First-principles data

compound & space group & system & theory & computed band gap Eg [eV] & experimental value \\
\hline
hexagonal Ga1 Se1 & P6̄m2, #187 & - & GLLB-SC & 1.46 & band gap 2.0 eV (300 K) \\
triclinic Hg2 Mg3 S4 Se4 Zn3 & P1, #1 & - & HSE06@PBE & 2.02 & - \\
monoclinic Nb1 Si6 W2 (001) surface & C2/m, #12 & 4.5 Å film & PBE & 0.00 & - \\
Ga2CS & R3m & (11-20) surface, 3.5 Å film & GLLB-SC & 2.96 & - \\
rhombohedral Ga1 Te1 & R3m, #160 & ultrathin sheet, 4 layers & PBE+D3(BJ) & 0.45 & Ga1 Te1 (C2/m): band gap 1.67 eV (nanostructure, 4 layers, room-temperature photoluminescence peak) \\
tetragonal Ag1 Cl4 Cs2 F2 In1 & I4/mmm, #139 & - & HSE06@PBE & 2.87 & - \\
Fe2AlB2 & Cmmm & - & LDA & 0.00 & band gap 0 eV (metallic, no gap) \\
monoclinic Au1 In1 Sn1 (110) surface & C2/m, #12 & 10.7 Å film & r2SCAN & 0.00 & - \\